- Zn3WN4 [I-42m], -3% biaxial strain in the (100) plane, other dimensions held: r2SCAN mean in-plane stress σ∥ (positive = tensile) -12.28 GPa
- AgBS2 [C2/c], ε_biax = -2% in the (001) plane: HSE06+D3 unit cell dimension a 7.360 Å, cell parameter along the b axis 8.931 Å, lattice constant c 5.196 Å, density 3.938 g/cm³, mean nearest-neighbor separation 2.027 Å, shortest Ag nearest-neighbour distance 2.397 Å
- Fr4AgBr3 [Cmmm]: r2SCAN theoretical VBM–CBM gap 2.15 eV
- NiYSe [Amm2]: r2SCAN density 6.943 g/cm³, mean nearest-neighbor separation 2.545 Å, unit cell dimension a 3.930 Å, cell parameter along the b axis 3.989 Å, lattice constant c 6.913 Å, average Y-site bond length (4 nearest neighbors) 3.027 Å
- Co4PtNi [P6/mmm], under an applied pressure of 9 GPa: r2SCAN+rVV10 magnetic moment 1.49 μB per atom
- Mg2HgZnTe3Se [Pm]: r2SCAN+D3(BJ) (remark: doubtful: it includes the strain energy of another functional's geometry) alloy formation enthalpy from the Pmm2 parent compounds Mg2HgZnTe4 and Mg2HgZnSe4 9.041 meV per atom
- Na2MgZnAs2 [P-4m2]: optB88-vdW volume 22.2 Å^3/atom
- BaLa3Pd [I4mm]: PET-OMat-S (machine-learned potential) ΔEf -0.14 eV per atom
- rhombohedral perovskite LaAlO3, +1.2% uniaxial strain parallel to [1-100]: r2SCAN E_strain 1.434 meV per atom, axial stress under uniaxial loading (tensile positive) 3.620 GPa
- LiO [P-62m]: r2SCAN theoretical min. direct gap 3.541 eV [expt.: LiO (P63/mmc): optical gap = 3.0 eV (powder, 295 K, UV/Vis diffuse reflectance)]
- ScAgCd2 [Fm-3m]: HSE06 D(E) averaged from about 0.2 eV below to about 0.2 eV above EF 0.397 states/eV per atom, average electron speed at the Fermi level 6.701 10⁵ m/s
- FePdPt2 [P4/mmm], -1.5% uniaxial strain parallel to [110]: N12 magnetic moment 1.05 μB per atom
- Rb2NaCdF6 [Fm-3m]: PET-MAD-S 1.6 (machine-learned potential) longitudinal acoustic velocity (polycrystalline average) 3.967 km/s, transverse elastic wave velocity in the polycrystal 2.221 km/s, Debye temperature derived from elastic moduli 290.0 K
- Cd2SbAsS4Br2 [Cm]: r2SCAN+rVV10+SOC volume 24.0 Å^3/atom
- La2AsTe [R-3m]: vdW-DF3-opt1 lowest optical-branch frequency at the BZ center (negative for an imaginary mode) 101.3 cm^-1
- Pt2Ni2CuRu3 [Fmmm]: LDA D(E) averaged from about 0.2 eV below to about 0.2 eV above EF 1.540 states/eV per atom